Computed values

| formula | symmetry | system | theory | remark | net spin moment [μB per atom] | measured |
|---|---|---|---|---|---|---|
| Mn2MoN | R3m | -1% biaxial strain in the (11-20) plane | DFT (PBEsol) | - | 0.30 | - |
| Ag5Ni3 | Amm2, #38 | - | DFT (PBEsol) | - | 0.14 | - |
| Rh7Co | I4/mmm | - | DFT (PBEsol) | - | 0.00 | - |
| Co4NiAl3 | P4mm, #99 | [001]–[100] shear strain: +1.12% | DFT (PBEsol) | - | 0.61 | - |
| TiHf2VO8 | C222, #21 | -1% biaxial strain parallel to (100) | DFT (PBEsol) | - | 0.08 | - |
| W5Mn | Cmmm, #65 | - | DFT (PBEsol) | - | 0.21 | - |
| Mo2VSe2Te4 | P3m1, #156 | +1% biaxial strain parallel to (0001) | HSE06 hybrid DFT | - | 0.12 | - |
| vanadium ditelluride | R3m, #160 | under an applied pressure of 0.5 GPa | DFT-LDA | doubtful: differences from other cells or methods may come from unequal k-meshes, smearings or other settings | 0.20 | - |
| nickel niobate | Cmmm, #65 | - | N12 | not the ground state | 0.22 | - |
| NiCo6Ag | P4/mmm | at 6 GPa | HSE06 hybrid DFT | doubtful: the cell isn't fully relaxed | 1.57 | - |
| BaSrLaRuO6 | F-43m | - | DFT (PBEsol) | not the ground state | 0.30 | - |
| U2Fe3Al | P63/mmc, #194 | - | optB86b-vdW | doubtful | 0.24 | - |
| L12 CrPt3 | - | +3% biaxial strain parallel to (110) | BEEF-vdW | - | 0.71 | unstrained Cr0.25Pt0.75 (Pm-3m): saturation moment per atom = 0.63 μB (spontaneous magnetization) |
| Mn2Au5Si | Pbam, #55 | - | DFT (PBEsol) | - | 1.04 | - |
| Sr2FeNbO6 | C2/m | -1.2% uniaxial strain along [010] | r²SCAN+rVV10 | not the ground state | 0.50 | - |
| Cr5Te4 | I4/m, #87 | in the unit cell of Ti5Te4 | DFT (PBEsol) | doubtful | 0.85 | - |
| ErCoC | P42/mmc, #131 | under uniaxial strain of +1.6% in the [100] direction, other dimensions fixed | DFT (PBEsol) | - | 1.07 | - |
| Gd3SnN | Pm-3m, #221 | - | HSE06 hybrid DFT | - | 4.41 | - |
| Ca2FeMoO6 | I4/m, #87 | in the unit cell of Sr2FeMoO6 | HSE06 hybrid DFT | doubtful | 0.40 | unstrained Ca2FeMoO6 (B-site ordered monoclinic double perovskite, P21/c): saturation moment per atom = 0.36 μB (ceramic, 5 K, SQUID magnetometry) |
| CoNi2Ge | P4/mmm | - | v2-sregTM | - | 0.29 | - |
| MnRu2Li | Fm-3m | - | r2SCAN meta-GGA | not the ground state; doubtful | 0.47 | - |
| europium(III) oxide | P-3m1, #164 | in the unit cell of Lu2O3 | HSE06 hybrid DFT | - | 2.40 | - |
| Ca2CrTaO6 | C2/m, #12 | - | DFT (PBEsol) | - | 0.30 | - |
| CsK2NiF6 | P-1, #2 | - | r2SCAN meta-GGA | - | 0.10 | - |